First-principles data

According to r2SCAN, Sc$_{2}$Fe$_{3}$Ga$_{4}$ (Fmmm) has a site magnetic moment (max.) of 2.58 μ_B, a μ_0M_s of 0.43 T, an unsigned degree of spin polarisation at E$_{F}$ of 30 % and an energy change from FM to the most stable non-FM ordering of 4 meV per magnetic atom. According to HSE06, Sr$_{2}$MoO$_{5}$ (P1) has a theoretical smallest direct gap of 3.62 eV, a ρ of 4.39 g/cm^3 and an energy above the convex hull of competing phases of 45 meV per atom. According to r2SCAN+DMFT at 600 K with a fixed double counting, paramagnetic, YCoAl$_{2}$ (Cmcm) has a theoretical paramagnetic-phase band gap from dynamical mean-field theory of 0.0 eV, a DMFT mass enhancement 1/Z of 1.11, a largest unscreened (instantaneous) local moment along one axis within DMFT of 1.32 μ_B and a maximum persistent local moment μ$_{loc}$ (one Cartesian component, paramagnetic DMFT) of 0.11 μ_B. At the r2SCAN level, Co$_{2}$Si(210) (Pnma) shows an electron work function of 4.81 eV. At the HSE06 level, CuMnTeO$_{6}$ (Pc) shows a theoretical band gap of 1.00 eV. According to r2SCAN, Hg$_{2}$Mo$_{2}$O$_{7}$ (P$\bar{1}$) has a compression modulus of 45 GPa. At the r2SCAN level, rock-salt ZrS (Fm$\bar{3}$m) shows a ρ of 5.74 g/cm^3, an atomisation energy per atom of 5.88 eV/atom and an electronic DOS g(E$_{F}$) of 0.658 per eV per atom. At the PBEsol+DMFT at 600 K, paramagnetic level, MgMn$_{5}$O$_{8}$ (I$\bar{4}$m2) shows a largest unscreened (instantaneous) local moment along one axis within DMFT of 4.83 μ_B, a maximum persistent local moment μ$_{loc}$ (one Cartesian component, paramagnetic DMFT) of 4.81 μ_B and a PM-phase electronic gap within DMFT of 2.29 eV. According to r2SCAN, Zr$_{2}$CuGe$_{4}$ (Amm2) has a ρ of 7.26 g/cm^3, an energy above the convex hull of competing phases of 227 meV per atom, an atomisation energy per atom of 4.73 eV/atom and an electronic DOS g(E$_{F}$) of 0.42 per eV per atom. Measurements on NaAgF4 (I4/mcm) find a volume of 13.50 Å³/atom (diffraction). At the r2SCAN level, NaAgF$_{4}$ (I4/mcm) shows an atomic volume of 13.1 Å³/atom. According to r2SCAN+U, the (001) surface of Li4Al3Cr3Sb2O16 (Cm) (remark: may be polar) has an E$_{surf}$ of 1.58 J/m^2. According to r2SCAN, MgRh$_{2}$Si (Fm$\bar{3}$m) has a compression modulus of 201 GPa. In experiments on FeOCl (Pmmn), the bulk modulus is 45 GPa (FeOCl type, 6 K, XRD equation of state). According to r2SCAN+U+rVV10, FeOCl (Pmmn) has a compression modulus of 44 GPa. At the r2SCAN level, ZrTaC2 (R-3m) shows a formation energy per atom of -0.90 eV/atom. At the r2SCAN level, CoV2Se4 (C2/m) shows an atomic volume of 18.9 Å³/atom. At the r2SCAN level, PbMgO$_{3}$ (R3c) shows a ρ of 7.70 g/cm^3, an energy above the convex hull of competing phases of -11 meV per atom and an atomisation energy per atom of 4.40 eV/atom. At the diffusion Monte Carlo on cohesion (with LDA's fixed nodes) level, RbSi2O4(OH) (C2/m) shows an E$_{coh}$ (DMC) of 5.51 eV/atom. According to PBEsol+DMFT at 600 K with a fixed double counting, Ti4CrC4 (I4/m) has a magnetic-ion character at the poorer band edge in DMFT, set to 0 if gapless or if a wide band determines the gap of 0.00 %. At the r2SCAN level, double perovskite Sr$_{2}$CdTeO$_{6}$ shows a ρ of 6.18 g/cm^3, an energy above the convex hull of competing phases of -30 meV per atom and an atomisation energy per atom of 4.57 eV/atom. According to HSE06, pseudobrookite-type CoTi$_{2}$O$_{5}$ has a site magnetic moment (max.) of 2.56 μ_B, a μ_0M_s of 0.00 T and an energy change from FM to the most stable non-FM ordering of -12 meV per magnetic atom. In experiments on Al4SiC4 (hexagonal, P63mc), the density is 3.03 g/cm³. At the r2SCAN level, Al$_{4}$SiC$_{4}$ (Pnma) (without spin polarization) shows a ρ of 3.04 g/cm^3 and an atomisation energy per atom of 5.70 eV/atom. At the r2SCAN level, HfNb$_{2}$C$_{2}$ (R$\bar{3}$m) shows a compression modulus of 235 GPa. At the r2SCAN level, the (10-10) surface plane of Cu1 Se7 Sn1 Y3 (P6<sub>3</sub>) shows an E$_{surf}$ of 0.49 J/m^2. According to r2SCAN, Pd$_{6}$Zn$_{2}$B (Fm$\bar{3}$m) has a net magnetization of 0.00 μ_B/atom. At the r2SCAN level, NbCoAs (Pnma) shows a compression modulus of 213 GPa. At the r2SCAN level, ZrFe$_{4}$Al$_{8}$ (I4/mmm) shows an atomic volume of 14.1 Å³/atom. At the HSE06 level, pyrochlore La$_{2}$Hf$_{2}$O$_{7}$ shows a formation energy per atom of -3.69 eV/atom. According to the RPA on formation and cohesion (on r2SCAN's orbitals), Ba$_{2}$MgP$_{2}$ (Cmc2$_{1}$) has an E$_{coh}$ (RPA) of 3.52 eV/atom and a formation energy E$_{f}$ at the RPA level of -1.19 eV/atom. At the r2SCAN+rVV10 level, (CH$_{6}$N$_{3}$)(N$_{3}$O$_{4}$) (P$\bar{1}$) shows a compression modulus of 21 GPa. According to r2SCAN, Ti$_{3}$Co$_{5}$ (Cmmm) has an elastic shear modulus of 81 GPa and a modulus of elasticity of 210 GPa. Measurements on TmMnO3 (Pnma) find an ordered moment of 3.75 μB (orthorhombic perovskite, for Mn, 2 K, neutron powder diffraction). According to r2SCAN+U, perovskite TmMnO$_{3}$ (remark: 4f moments left out) has a site magnetic moment (max.) of 3.34 μ_B, a μ_0M_s of 0.85 T and an energy change from FM to the most stable non-FM ordering of 4 meV per magnetic atom. At the r2SCAN level, Ni$_{5}$Al$_{6}$ (Immm) shows a net magnetization of 0.00 μ_B/atom.